Experiment gives unstrained SrTe (Fm-3m) a smallest direct gap of 3.6 eV (optical spectroscopy). When rock-salt SrTe [Fm-3m] (-1.2% biaxial strain in the (110) plane) is calculated with GW (G0W0@PBE), the calculated band-gap energy is 2.63 eV.

In the lab, unstrained Ti (P63/mmc) shows a band gap of 0 eV (a metal, no gap). When face-centered cubic titanium (+0.8% biaxial strain in the (111) plane) is calculated with LDA, the calculated band-gap energy is 0.00 eV.